Computed values

At the r2SCAN+rVV10 level, Ag2PbTeS2 (Imm2) shows a density of 6.17 g/cm³, an energy above competing phases of 175 meV/atom and a cohesive energy of 3.12 eV/atom.

At the DFT-r2SCAN level, the (131) surface of Pd5Te6 (C2/m) shows a work function of 4.8 eV.

According to DFT-r2SCAN, Li3TlNb8O22 (lithium thallium niobium oxide) (P1) (gap: own, wavelength: 589, thickness: 500) has a calculated height of the onset of absorption above the band gap of 0.14 eV, a calculated Kane energy of the transition across the least direct gap of 0.08 eV, a refractive index at 589 nm of 2.39 and a birefringence at 589 nm of 0.105.

According to rev-vdW-DF2, GeAs2Se4 (R-3m) has a density of 5.59 g/cm³ and an energy above competing phases of 4 meV/atom.

According to r2SCAN+rVV10, La3BiTe2 (Cmmm) has a density of 7.05 g/cm³, an energy above competing phases of 0 meV/atom, a cohesive energy of 5.05 eV/atom and a states at Fermi level of 0.52 per eV per atom.

According to r2SCAN+rVV10, intermetallic Hf4PtAg (P4/mmm) has a density of 14.31 g/cm³, an energy above competing phases of 26 meV/atom, a cohesive energy of 6.45 eV/atom and a states at Fermi level of 0.53 per eV per atom.

According to r2SCAN+rVV10, dinitrogen tetroxide (P2_1/c) has a formation energy of -0.2 eV per atom.

According to r2SCANh, chalcopyrite magnesium germanium phosphide has a calculated band gap of 2.2 eV. As measured, MgGeP2 (sphalerite, F-43m) has a band gap of 2.0 eV.

At the DFT-HSE06 level, zinc hexafluorosilicate (R-3) shows a calculated least direct gap of 8.77 eV.

At the r2SCANh level, Sr7CaBi12O38 (R3) shows a net magnetic moment of 0.0 μB per atom.

At the DFT-r2SCAN level, Zr4BN2(001) (C2/m) (remark: on (001), next to Zr) shows an energy of H2O's fragments side by side in r2SCAN of -3.18 eV.

According to DFT-r2SCAN, LaInO (lanthanum indium oxide) (P4/nmm) has a bulk modulus of 62 GPa.

According to r2SCAN+rVV10, AgCuIn2Se4 (silver copper indium selenide) (I-4) has a formation energy of -0.5 eV per atom.

At the DFT-r2SCAN level, the (100) face of VMo4Si3 (vanadium molybdenum silicide) (I4/mcm) shows a work function of 4.0 eV.

According to DFT-r2SCAN, a B(i) center in α-strontium metasilicate (remark: with the framework broken) has a binding energy of one added B atom of -4.06 eV.

At the the study of adsorption in HSE06 (starting from r2SCAN's structures) level, the (010) face of CuCdAlTe3 (copper cadmium aluminum telluride) (Cm) shows an adsorption energy of CO by HSE06 of -0.46 eV.

According to r2SCAN+rVV10, the (110) surface of ZrPt (Cmcm) has a surface energy of 2.2 J/m².

At the DFT-r2SCAN level, interstitial H in SmPd2Ga2 (I4/mmm) (remark: 4f moments left out) shows a binding energy of one added H atom of -0.07 eV, a volume that one added H atom takes up of 2.5 Å³ and a change of the cell's net moment with one H atom added of 0.00 μB.

According to r2SCAN+rVV10, MgSbF5(11-2) (C2/c) has a surface energy of 0.5 J/m².

According to DFT-r2SCAN, Be2GeSiAs4 (I-4) has a volume of 19 Å³ per atom.

According to DFT-r2SCAN, NaCl-type hafnium carbide (nonmagnetic calculation) has a formation energy of -1.1 eV per atom. Experimentally, HfC (Fm-3m) has a formation enthalpy of -209.6 kJ/mol.

According to r2SCAN+rVV10, La2Sn2O7 (P21/m) has a volume of 17 Å³ per atom.

According to RPBE, CsCl-type LuZn(110) has an adsorption energy of whole N2 in RPBE of -0.44 eV.

According to DFT-r2SCAN, intermetallic CaMgPd (Pnma) has a shear modulus of 24 GPa and a Young's modulus of 62 GPa.

According to RPBE, the (001) face of SrPd3P2 (strontium palladium phosphide) (C2/m) has a work function of 2.1 eV.

According to DFT-r2SCAN, C15 TiCr2 has a volume of 13 Å³ per atom. Experiment gives TiCr2 (P63/mmc) a volume of 14.05 Å³/atom (diffraction).

At the DFT-HSE06 level, LiIn2S3Br (R-3m) shows a calculated least direct gap of 2.71 eV and a calculated band gap with spin-orbit coupling of 2.71 eV.

At the r2SCANh level, Zn8Ga15RuO32 (zinc gallium ruthenium oxide) (R-3m) shows a calculated band gap of 2.1 eV.

At the DFT-HSE06 level, La2ZrO5 (lanthanum zirconium oxide) (C2/c) shows a calculated least direct gap of 4.85 eV.

At the DFT-r2SCAN level, rhombohedral bismuth ferrite(0001) (remark: may be polar) shows a surface energy of 1.0 J/m².

At the r2SCANh level, Sr8Pt7GeTe8O48 (P312) shows a calculated band gap with spin-orbit coupling of 3.71 eV, a density of 6.47 g/cm³ and an energy above competing phases of 1 meV/atom.

At the DFT-r2SCAN level, the (111) surface of Zr3TaN2 (Cmcm) shows a surface energy of 2.4 J/m².